Formula, Symmetry, System, Functional, Remark, Result, expt.
In1 Li1 O8 W2, C2/c, "Zn substituting for Li (ZnLi), 1 in 4", HSE06, -, calculated largest eigenvalue gap in the neighborhood of the Fermi level 4.394 eV; calculated electronic gap between occupied and empty levels 0.000 eV, -
Al7 As6 N1, R3, "neutral As self-interstitial (As_i), 42-atom cell", revM06, -, calculated largest eigenvalue gap in the neighborhood of the Fermi level 1.713 eV; calculated electronic gap between occupied and empty levels 1.713 eV; total magnetization of the cell 1 μ_B; largest atomic spin magnetic moment 0.147 μ_B, -
As2 Ba1 P1, C2/m, "Si substituting for P (SiP), 1 in 8", r2SCAN, -, calculated largest eigenvalue gap in the neighborhood of the Fermi level 0.724 eV; calculated electronic gap between occupied and empty levels 0.000 eV, -
Al1 Ga1 Sb2, I-42d, -, evGW@r2SCAN, -, calculated largest eigenvalue gap in the neighborhood of the Fermi level 1.234 eV; calculated electronic gap between occupied and empty levels 1.234 eV, -
In4P2AsSb, I-4, -, r2SCAN, -, calculated largest eigenvalue gap in the neighborhood of the Fermi level 0.408 eV; calculated electronic gap between occupied and empty levels 0.408 eV, -
Cd1 O3 Ti1, Pmc21, -, DSH, -, calculated largest eigenvalue gap in the neighborhood of the Fermi level 4.728 eV; calculated electronic gap between occupied and empty levels 4.728 eV, "Cd1 O3 Ti1 (Pnma): band gap 2.8 eV (powder, diffuse reflectance)"
Ba8 H2 O1 Sb4, I4/mmm, "neutral Ba vacancy (VBa) (next to 4 H), 30-atom cell", HSE06, "doubtful: a hybrid seldom loses a moment, so this one has probably kept a false state from its start", calculated largest eigenvalue gap in the neighborhood of the Fermi level 0.899 eV; calculated electronic gap between occupied and empty levels 0.000 eV; total magnetization of the cell 0.000 μ_B; largest atomic spin magnetic moment 0.104 μ_B, -
F6 Ga1 Na1 Sn1, P312, -, r2SCAN, -, calculated largest eigenvalue gap in the neighborhood of the Fermi level 4.121 eV; calculated electronic gap between occupied and empty levels 4.121 eV, -